Computed values

Compound; Symmetry; Method; Remark; Result; expt.
Li2B5C2N3; C222_1; HSE06; -; computed smallest direct gap 3.02 eV; -
ordered BiSe0.5S1.5; Cmc2_1; HSE06; -; computed smallest direct gap 1.62 eV; -
Y2Ge2O7; C2/m; HSE06; -; "computed smallest direct gap 5.94 eV; ρ 4.66 g cm⁻³; energy above the convex hull of competing phases -41 meV/atom"; -
gadolinium erbium titanium oxide (Gd3ErTi4O14); R-3m; HSE06; 4f levels left out; computed smallest direct gap 4.48 eV; -
PtBr2F2; P21/c; r2SCAN+rVV10; -; "computed smallest direct gap 1.27 eV; computed band-gap energy (incl. SOC) 1.26 eV"; -
Ag2TeF6; P4_2/mnm; HSE06; -; computed smallest direct gap 4.40 eV; -
aluminum monotelluride; C2/m; HSE06+D3; -; "computed smallest direct gap 2.15 eV; computed band-gap energy (incl. SOC) 1.79 eV; ρ 4.39 g cm⁻³; energy above the convex hull of competing phases 11 meV/atom"; -
aluminum phosphide; Pm-3n; r2SCAN; -; computed smallest direct gap 1.85 eV; AlP (F-43m): smallest direct gap 3.62 eV (experimental value from Madelung's handbook)
MgBe3Te4; Pmn21; HSE06; -; "computed smallest direct gap 3.04 eV; computed band-gap energy (incl. SOC) 2.75 eV"; -
Bi2TeS2; P3m1; HSE06; -; computed smallest direct gap 1.18 eV; -
ordered In0.2Al0.8N; I-4; HSE06; -; computed smallest direct gap 4.11 eV; In0.2Al0.8N (alloy, P63mc): band gap 4.44 eV (film, in the basal plane, 300 K, spectroscopic ellipsometry)
cesium scandium sulfide (CsScS2); I-42d; HSE06; -; "computed smallest direct gap 3.97 eV; computed band-gap energy (incl. SOC) 3.95 eV"; -